Calculated properties

[HSE06] Nb4Ta5 (space group Fmmm): theoretical band gap = 0.00 eV
[HSE06] Fe2SrO4 (space group Imma): theoretical band gap = 2.57 eV
[LDA] rock-salt ZnS (space group Fm-3m), -1.6% biaxial strain in the (001) plane: theoretical band gap = 0.00 eV; vs experiment: unstrained ZnS (sphalerite, F-43m): band gap 3.6 eV (at Γ)
[r2SCAN+rVV10] TaO (space group P4/nmm): theoretical band gap = 0.00 eV
[HSE06] Zn2GeO4 (space group R-3), -3% uniaxial strain along [0001]: theoretical band gap = 4.05 eV; vs experiment: unstrained Zn2GeO4 (R-3): band gap 4.68 eV
[BEEF-vdW] CoCuIn (space group I4mm), at 4 GPa: theoretical band gap = 0.00 eV
[LDA] Ni4CoMn (space group Pmmm): theoretical band gap = 0.00 eV
[HSE06] Cs2MgMnAg2S4 (space group C222): theoretical band gap = 3.12 eV
[r2SCAN] ordered GaP0.5As0.5 (space group Cm), +1% biaxial strain in the (010) plane: theoretical band gap = 1.40 eV; vs experiment: unstrained GaP0.5As0.5 (alloy, F-43m): band gap 2.0 eV (300 K)
[B1WC] SnS2 (space group Fd-3m): theoretical band gap = 2.20 eV; vs experiment: SnS2 (CdI2 type, berndtite, P-3m1): band gap 2.2 eV
[HISS+SOC] C7H8O2Te (space group P-1), at 2 GPa: theoretical band gap = 2.77 eV
[WC] ReCoAs2 (space group P63/mmc): theoretical band gap = 0.00 eV
[HSE06+D3] Ge2S3H2 (space group R-3): theoretical band gap = 3.69 eV
[HSE06+D3(BJ)] MgSnS3 (space group R-3): theoretical band gap = 2.40 eV
[HSE06+D3(BJ)] TaS2 (space group R3m), at 6 GPa: theoretical band gap = 0.00 eV
[r2SCAN] CuSnCd2O4 (space group Imm2): theoretical band gap = 0.00 eV